crystal  space group  system  functional  remark  result  experimental value
Pb$_{5}$C$_{4}$Ge  No. 119  +1% equibiaxial strain in (001)  rev-vdW-DF2  -  mean density of states in a window of roughly ±0.2 eV centred on E$_{F}$ 0.165 states/eV per atom  -
h-BN  -  shear strain of +1.2% between the [11$\bar{2}$0] and [0001] directions  HSE12s  -  calculated lowest direct bandgap 6.178 eV  BN (hexagonal (layered), P63/mmc): smallest direct gap = 6.42 eV (film, 300 K, photocurrent excitation spectroscopy)
KAsF$_{4}$  No. 5  -  PBEsol  -  B$_{0}$ 16 GPa  -
Ba$_{4}$SeTe$_{3}$  No. 65  +1.6% equibiaxial strain in (001)  r²SCAN  -  lowest optical phonon frequency at Γ (imaginary shown as negative) 44.38 1/cm; average high-frequency dielectric constant 5.141; mean long-wavelength refractive index 2.268  -
Ti3Au2  I4/mmm  -  r²SCAN  -  atomic volume 17 Å^3/atom  -
Zn$_{5}$S$_{2}$Se$_{3}$  No. 119  -  HISS  -  calculated energy band gap 3.2 eV  ZnS0.4Se0.6 (alloy, F-43m): band gap = 2.83 eV (film, optical transmittance)
In$_{3}$BP$_{4}$  No. 38  -  PBEsol  -  polycrystalline shear modulus in the Voigt-Reuss-Hill approximation 29.35 GPa; Hill-averaged Young's modulus 77.85 GPa; Poisson's ratio (Hill) 0.326; Vickers hardness (empirical model) 4.431 GPa; polycrystalline P-wave velocity 4.963 km/s; transverse sound velocity v$_{t}$ of the polycrystalline aggregate 2.519 km/s  -
Ti-Hf-Ni compound Ti$_{2}$HfNi  No. 123  -  HSE06  -  B$_{0}$ 133 GPa  -
Ba$_{2}$N$_{2}$H  No. 15  +1% equibiaxial strain in (001)  r2SCAN+SOC  -  atomic volume 21 Å^3/atom  -
NaLiBe2Bi2  P-3m1  -  PET-OMAD-S (machine-learned potential)  -  C44 5.12 GPa; Poisson's ratio (Hill) 0.349  -
Mg$_{6}$TiO$_{8}$ (magnesium titanium oxide)  No. 225  uniaxially strained by +0.75% along [001]  HSE06  -  calculated lowest direct bandgap 5.585 eV; strain energy 0.351 meV atom⁻¹; uniaxial stress (tension positive) 1.497 GPa  -
BeCdGe$_{2}$As$_{4}$  No. 82  uniaxially strained by +2% along [001]  HSE06  -  length of lattice vector a 5.625 Å; c-axis length 11.43 Å; density 5.202 g cm⁻³; mean NN distance 2.377 Å; shortest Ge nearest-neighbour distance 2.444 Å; longest Ge bond length in the first coordination shell 2.472 Å  -
perovskite KZnF$_{3}$  -  +3% equibiaxial strain in (001)  PET-OMAD-S (machine-learned potential)  -  strain energy 9.869 meV atom⁻¹; half-trace of the in-plane stress tensor (compression negative) 3.706 GPa  -
Cd3HgSTe3  Pm  at 6 GPa  PET-OMat-S (machine-learned potential)  without LO-TO splitting  maximum zone-center phonon frequency (no LO-TO splitting) 277 1/cm  -
BaRhSbO$_{6}$  No. 149  -  r²SCAN  -  maximum local spin moment 0.998 μB  -
CaMg$_{2}$NBi  No. 123  -  MN15  -  calculated lowest direct bandgap 1.648 eV  -
Zr$_{2}$NbMoN$_{4}$ (zirconium niobium molybdenum nitride)  No. 25  -  LDA  doubtful: it includes the strain energy of another functional's geometry  E$_{f}$ -1.8 eV per atom  -
ZnSe (zinc selenide)  -  external pressure of 1 GPa  LDA  -  average high-frequency dielectric constant 7.531; mean long-wavelength refractive index 2.744; linear birefringence (e-ray index minus o-ray index) 0.000  ZnSe (F-43m) at ambient pressure: electronic permittivity = 5.7; ZnSe (cubic, F-43m) at ambient pressure: refractive index = 2.6 (single crystal, at 633 nm)
SrMgHgN2  I4mm  -  PBEsol  -  lowest optical phonon frequency at Γ (imaginary shown as negative) -167.9 1/cm  -
Zr2SnS3Se3  P3m1  -  rVV10  -  E$_{f}$ -1.1 eV per atom  -
Cu2GeSSe2  Cmc21  -1.2% biaxial strain in the (010) plane  HSE06  -  calculated lowest direct bandgap 1.238 eV; strain energy 2.336 meV atom⁻¹; half-trace of the in-plane stress tensor (compression negative) -1.503 GPa  -
CaPbF$_{6}$ (calcium lead fluoride)  No. 148  -  PBEsol  doubtful: it relaxed to a cell whose proportions differ from the given one's by over 8%  hole effective mass (harmonic mean over directions) 7.846 mₑ; polycrystalline shear modulus in the Voigt-Reuss-Hill approximation 11.00 GPa; Hill-averaged Young's modulus 21.78 GPa; C11 20.08 GPa; C12 -9.16 GPa  -
ThCr2Si2-type SrCo$_{2}$Si$_{2}$  No. 139  +1% biaxial strain in (001), no Poisson relaxation  r2SCAN+rVV10  -  mean density of states in a window of roughly ±0.2 eV centred on E$_{F}$ 0.389 states/eV per atom; strain energy 3.031 meV atom⁻¹; half-trace of the in-plane stress tensor (compression negative) 2.840 GPa  -
hexagonal Mg$_{3}$BN$_{3}$  -  uniaxial ε_[1$\bar{1}$00] = +3%, ε$_{⊥}$ = 0  PET-OMat-S (machine-learned potential)  -  strain energy 5.090 meV atom⁻¹; uniaxial stress (tension positive) 4.274 GPa  -